scandium(III) sulfide (Sc2S3) [Fddd], (010) facet, d_slab = 5.1 Å by HSE → computed smallest valence-to-conduction band gap at the same k-point 2.740 eV [experiment: Sc2S3 (Fddd): optical gap = 2.53 eV (at an unstated temperature, by diffuse reflectance, on a powder)]
(110) Ag1 F4 Sc1 surface [P2_1/c], d_slab = 9.7 Å by HSE → computed smallest valence-to-conduction band gap at the same k-point 4.365 eV
Ge1 Si5 [P2/c] by SG4 → computed smallest valence-to-conduction band gap at the same k-point 0.356 eV
Ba1 N3 W1 [C2/m] by TASK → computed smallest valence-to-conduction band gap at the same k-point 1.800 eV
(001) ordered Si0.5Ge0.5 surface [C2/m], 6.7 Å layer with hydrogen surface passivation by HSE06@PBE (remark: doubtful: the cell's symmetry or starting geometry may have kept it from a lower structure) → computed smallest valence-to-conduction band gap at the same k-point 2.520 eV
In2PAs [Pca21], (100) surface, 3.6 Å film by HSEsol → computed smallest valence-to-conduction band gap at the same k-point 2.603 eV
strontium hydride iodide (SrHI) [P4/nmm], sheet, 2-layer stack by HSE06+D3 → computed smallest valence-to-conduction band gap at the same k-point 4.763 eV
Cl1 I2 Sc1 [C2/m], sheet, 2-layer stack by r²SCAN+D3(BJ) → computed smallest valence-to-conduction band gap at the same k-point 2.533 eV
(001) Ge1 N2 Sr1 surface [P2_1/c], d_slab = 13.1 Å by HSE → computed smallest valence-to-conduction band gap at the same k-point 2.566 eV
(11-20) Br6 Ge1 Rb1 Sb1 surface [P312], d_slab = 3.6 Å by sX-LDA → computed smallest valence-to-conduction band gap at the same k-point 2.688 eV
(11-20) Al1 Sb1 Te1 Zn1 surface [R3m], d_slab = 6.5 Å by HSE12 → computed smallest valence-to-conduction band gap at the same k-point 1.491 eV
Si2CGe [C2], (100) surface, 6.9 Å film by r²SCAN → computed smallest valence-to-conduction band gap at the same k-point 0.880 eV
SrAg5Se4 [Immm], (100) surface, 8.4 Å film by MVS → computed smallest valence-to-conduction band gap at the same k-point 0.924 eV
(100) ordered Sn0.5Ge0.5O2 surface [Pmmm], d_slab = 7.6 Å by mTASK → computed smallest valence-to-conduction band gap at the same k-point 1.855 eV
(010) Hg1 S1 Se2 Zn2 surface [Imm2], d_slab = 6.1 Å by HISS → computed smallest valence-to-conduction band gap at the same k-point 2.401 eV
MgHg4STe4 [I-4m2], (100) surface, 4.5 Å film by N12-SX → computed smallest valence-to-conduction band gap at the same k-point 1.550 eV
As1 In1 Te1 Zn1 [R3m] by optB86b-vdW → computed smallest valence-to-conduction band gap at the same k-point 0.146 eV
Cl6 Cu2 Sn1 [R3], sheet, 4-layer stack by DFT-LDA → computed smallest valence-to-conduction band gap at the same k-point 0.532 eV
(11-20) B4 magnesium sulfide surface, d_slab = 18.1 Å by r²SCAN → computed smallest valence-to-conduction band gap at the same k-point 4.126 eV
scheelite-type YVO4 [I41/a], (101) surface, 4.6 Å film by HSE → computed smallest valence-to-conduction band gap at the same k-point 5.302 eV [experiment: bulk YVO4 (I41/amd): optical gap = 4.0 eV (approximate absorption edge)]
CsVCl6 [F-43m], (110) surface, 14.2 Å film by r²SCAN → computed smallest valence-to-conduction band gap at the same k-point 1.079 eV
(11-20) Hg2 Se3 Zn1 surface [P3m1], d_slab = 8.4 Å by PBEsol+D3(BJ) → computed smallest valence-to-conduction band gap at the same k-point 0.915 eV
(010) Ag4 Se4 Si1 surface [Cm], d_slab = 8.8 Å by vdW-DF-cx → computed smallest valence-to-conduction band gap at the same k-point 0.542 eV
Ba2GeO2Te2 [P21/m], (010) surface, 12.8 Å film by HSE12s → computed smallest valence-to-conduction band gap at the same k-point 2.110 eV